Within EAM (force field), Au3Mg [I4/mmm] is found to have a mean atomic volume of 18 Å³/atom. Experiment gives Au3Mg (Cmcm) a volume of 16.92 Å³/atom (diffraction).

Within PBEsol, VRuCo₂ [P4/mmm] is found to have a compression modulus of 286 GPa.

IrCo6Ni5 [Cmmm] was studied in N12 (remark: doubtful: it includes the strain energy of another functional's geometry), where its heat of formation equals 0.0 eV/atom.

Within PBEsol, HfCoSi [Pnma] is found to have a calculated band gap E_g of 0.0 eV.